Formula	Symmetry	System	Theory	Remark	Result	observed
argutite (GeO₂)	-	(001) biaxial strain, ε = +1.6%	DFT (LDA)	doubtful	theoretical E_g (direct) 1.806 eV	unstrained GeO2 (rutile, P42/mnm): band gap = 4.68 eV (10 K, optical absorption)
orthorhombic SiP2	Pbam	+3% shear strain between [010] and [001]	r2SCAN+D3(BJ)	-	harmonic average of the effective mass of holes over crystal directions 0.692 mₑ; energy relative to the unstrained structure 0.316 meV per atom; τ_shear 0.158 GPa	-
monoclinic ordered Si₀.₅Ge₀.₅	C2/m	(100) biaxial strain, ε = -0.75%	DFT (PBE)	-	atomic volume 21.8 Å^3/atom	-
monoclinic NiFeBAs	Pm	pressure: 6 GPa	DFT (PBEsol)	-	volumetric mass density 7.830 g cm⁻³; average nearest-neighbour interatomic distance 2.093 Å; average nearest-neighbor distance at the 9-coordinate As site 2.501 Å	-
monoclinic ordered Ba₀.₅Sr₀.₅InAs	Pm	-	MACE-MPA-0 (machine-learned potential)	-	atomic volume 31.2 Å^3/atom	-
orthorhombic ordered RuCl₂.₅Br₀.₅	Amm2	(001) biaxial strain, ε = +1.5%	PBE+D3(BJ)	-	lattice constant a 5.739 Å; cell length b 10.69 Å; c-axis lattice parameter 6.147 Å; volumetric mass density 4.046 g cm⁻³; average nearest-neighbour interatomic distance 2.377 Å; shortest center-to-vertex distance in the Br coordination polyhedron 2.484 Å	-
cubic ordered Mg₀.₇₅Zn₀.₂₅O	Pm3̄m	-	DFT (LDA)	-	theoretical band-gap energy 2.43 eV	-
B2 YMg	Pm3̄m	-	DFT (PBEsol)	-	atomic volume 26.5 Å^3/atom	volume = 27.65 Å³/atom (diffraction)
vacancy-ordered double perovskite MoCs₂Cl₆	Fm3̄m	-	DFT (PBE)	-	lattice constant a 10.61 Å; volumetric mass density 3.196 g cm⁻³; average nearest-neighbour interatomic distance 2.702 Å	a = 10.27 Å (powder)
Ga4P2AsSb	Cm	-	DFT (PBE)	-	formation energy from the elements -0.28 eV/atom	-
AgAl	P-6m2	-1.6% biaxial strain in the (0001) plane	WC	-	DOS near E_F (about ±0.2 eV) 0.225 states/eV per atom; avg. Fermi velocity v_F 9.803 10⁵ m/s	-
monoclinic PtHfTe₄	P2/m	pressure: 4 GPa	LAK	-	DOS near E_F (about ±0.2 eV) 0.295 states/eV per atom	-
tetragonal Ni₆PdFe	P4/mmm	(001) biaxial strain, ε = +1.5%	DFT (PBEsol)	-	lattice constant a 3.595 Å; c-axis lattice parameter 6.920 Å; volumetric mass density 9.553 g cm⁻³; average nearest-neighbour interatomic distance 2.467 Å; shortest center-to-vertex distance in the Ni coordination polyhedron 2.443 Å; distance from nickel to the furthest atom in its first coordination sphere 2.548 Å	-
monoclinic B₃P₂As	Cm	-	DFT (r2SCAN)	-	theoretical band-gap energy 1.25 eV	-
ordered W₀.₅Mo₀.₅S₀.₂₅Te₁.₇₅	-	2D sheet, under an in-plane biaxial strain of +1.5%	PBE+D3(BJ)	-	DOS near E_F (about ±0.2 eV) 0.300 states/eV per atom; energy relative to the unstrained structure 4.874 meV per atom; mean normal membrane stress (tension positive) 2.986 N/m	-
monoclinic ordered Cd₀.₆₂₅Hg₀.₃₇₅Te	Cm	-	Stillinger-Weber (force field)	-	atomic volume 33.9 Å^3/atom	-
Si2N2O	Cmc21	-	mBJ	-	electron effective mass m* 0.48 mₑ	-
tetragonal VCd₂O₄	I4/mmm	-	DFT (PBE)	doubtful: it includes the strain energy of another functional's geometry	formation energy from the elements -1.40 eV/atom	-
tetragonal RbLuTe₂	I4/mcm	-	mBJ	-	theoretical band-gap energy 2.39 eV	-
CdMnSSe	P3m1	spins ferromagnetic	PW91+U	-	largest local spin magnetic moment μ_spin 4.392 μ_B	-
NiAs-type CrTe	P6₃/mmc	FM state	hybrid DFT (HSE06)	-	theoretical band-gap energy 0.00 eV	CrTe (B8_1 (NiAs type), P63/mmc): band gap = 0 eV (metallic, no gap)
monoclinic Zr₆CN₅	C2/m	(010) biaxial strain, ε = +1.5%	DFT (PBE)	-	distance from carbon to the furthest atom in its first coordination sphere 2.322 Å; ε_zz (z normal to the (010) plane) -0.577 %	-
rhombohedral ordered In₀.₈Ga₀.₂P₀.₄Sb₀.₆	R3m	-	PET-OMat-S (machine-learned potential)	-	Debye temperature derived from elastic moduli 219.0 K	-
HfSeTe	-	2D sheet, under an in-plane biaxial strain of +3%	PET-OMat-S (machine-learned potential)	without LO-TO splitting	ω_max(Γ) 189 1/cm	-
rhombohedral LuGaO₃	R3	-	DFT (PBEsol)	-	elastic stiffness coefficient c44 43.24 GPa	-
monoclinic VTaO₅	P2₁/m	-	DFT (PBE)	-	shortest center-to-vertex distance in the V coordination polyhedron 1.604 Å; distance from vanadium to the furthest atom in its first coordination sphere 2.014 Å	-
monoclinic Al₃MgB₈	C2/m	-	DFT (PBEsol)	-	atomic volume 8.6 Å^3/atom	-
monoclinic As₄SeO	Pc	-	rev-vdW-DF2	-	formation energy from the elements -0.12 eV/atom	-
rhombohedral BiSbTe₃	R3m	+1.5% shear, axes [112̄0] and [11̄00]	HSE03	-	theoretical band-gap energy 0.28 eV	-
NbTiSiGe	Pmmm	at 10 GPa	WC	-	DOS near E_F (about ±0.2 eV) 0.582 states/eV per atom; avg. Fermi velocity v_F 4.711 10⁵ m/s	-
tetragonal Al₂NiMn	P4/mmm	-	DFT (LDA)	-	theoretical band-gap energy 0.00 eV	-
tetragonal SnZrBa₂O₆	P4/mmm	-	rigid-ion Morse (force field)	-	atomic volume 14.4 Å^3/atom	-